We ran AM05 on the orthorhombic magnesium silicon nitride (100) surface (slab thickness = 7.9 Å) and found that its ionization energy is 4.58 eV.

We ran GGA-PBEsol on P substituting for O in Bi2O2S (I4/mmm) (1 in 10) and found that its substitution energy is 5.44 eV.

When Ruddlesden–Popper Ba3Zr2O7 is calculated with GGA-PBEsol, the lattice constant a is 4.181 Å and the lattice constant c is 21.65 Å.

We ran MACE-MPA-0 (machine-learned potential) on CrZrN2 (P4/mmm) and found that its lowest optical phonon at the zone centre (negative if imaginary) is 128.6 cm⁻¹.

When a neutral Mg-on-Si antisite (site 2 of 2) in Mg4SnSi3N8 (C2) (32-atom cell) is calculated with GGA-PBE, the mean outward shift of the defect site's first shell of neighbours is 0.275 Å and the largest shift of a host atom is 0.313 Å.

We ran GGA-PBEsol on the (100) surface of CuBiOTe (P4/nmm) (8.0 Å film) and found that its mean distance to the nearest neighbour is 2.329 Å, its distance between the film's outermost nuclei is 6.168 Å and its shortest distance between two atoms is 2.117 Å.

We ran LAK on hexagonal TaMoS4 (P-6m2) and found that its density of states within about 0.4 eV of the Fermi level is 0.313 states/eV per atom.

When the tetragonal BaRhAgAs2 (100) surface (I-4m2) (slab thickness = 8.9 Å) is calculated with GGA-PBEsol, the density of states within about 0.2 eV of the Fermi level is 0.472 states/eV per atom.

We ran EAM (force field) on the monoclinic Au3Ag (010) surface (C2/m) (slab thickness = 7.2 Å) and found that its surface energy is 1.14 J/m2.

We ran GGA-PBE on neutral V_W in orthorhombic ordered W0.5Mo0.5N (Pmm2) (pure-element reservoirs, 32-atom supercell) (remark: doubtful: it includes the strain energy of another functional's geometry) and found that its formation energy is -2.57 eV.

When neutral Se_S (site 2 of 3) in a sheet of ordered WS1.5Se0.5 (36-site supercell) is calculated with GGA-PBEsol, the height between the outermost atoms is 3.314 Å, the mean outward shift of the defect site's first shell of neighbours is 0.005 Å and the largest shift of a host atom is 0.045 Å.

We ran RPBE on trigonal ZrTiSi2O8 (P3) and found that its energy of mixing from ZrSiO4 and TiSiO4 in the P321 structure is -5.003 meV/atom.

We ran optB86b-vdW on a free-standing 2D crystal of rhombohedral TiPS3 (R-3) (1L) and found that its work function is 4.39 eV.

We ran HSE on a free-standing 2D crystal of monoclinic SnGeBi4Se8 (Cm) (1L) and found that its computed smallest direct gap is 0.510 eV.

When TiNbRu2 (Fm-3m) is calculated with LDA, the density of states within about 0.2 eV of the Fermi level is 1.083 states/eV per atom and the mean Fermi velocity is 3.025 10⁵ m/s.

When the orthorhombic FeTeS (100) surface (Pmn21) (slab thickness = 3.6 Å) is calculated with GGA-PBEsol (remark: doubtful), the work function is 4.75 eV.

When the wurtzite indium(III) nitride (11-20) surface (slab thickness = 9.0 Å) is calculated with SevenNet-l3i5+D3(BJ) (machine-learned potential), the surface energy is 1.51 J/m2.

When monoclinic ordered Hf0.5Ti0.5O2 (P21/m) is calculated with PET-MAD-S 1.6 (machine-learned potential), the volume is 10.8 Å³/atom.

When a neutral Ti vacancy in cubic SrTiO3 (Pm-3m) (35-atom cell) is calculated with r²SCAN, the net spin moment of the cell is 4 μB and the largest spin moment on one atom is 0.390 μB.

When tetragonal ferrous selenide (P4/nmm) is calculated with LDA (remark: doubtful), the volume is 17.1 Å³/atom. Experiment gives it a volume of 19.66 Å³/atom (295 K, diffraction).

When trigonal Cs3Bi2AsF18 (P-3) is calculated with r²SCAN, the mean electron effective mass is 1.75 m_e.

We ran AM05 on the hexagonal molybdenum mononitride (11-20) surface (P63/mmc) (slab thickness = 4.3 Å) and found that its work function is 3.82 eV. Experiment gives MoN (phase not stated) a work function of 5.33 eV (capacitor top electrode material).

We ran GGA-PBEsol on monoclinic PtNiSi2 (Pm) and found that its lattice constant a is 5.330 Å, its lattice constant b is 3.478 Å, its lattice constant c is 11.59 Å, its density is 9.582 g/cm³, its mean distance to the nearest neighbour is 2.336 Å and its β of the conventional cell is 90.19 °.

We ran r²SCAN on the cubic palladium (001) surface (Fm-3m) (slab thickness = 5.9 Å) and found that its surface energy is 1.72 J/m2. Experimentally, Pd (fcc, Fm-3m) has a mean surface energy of 2.1 J/m².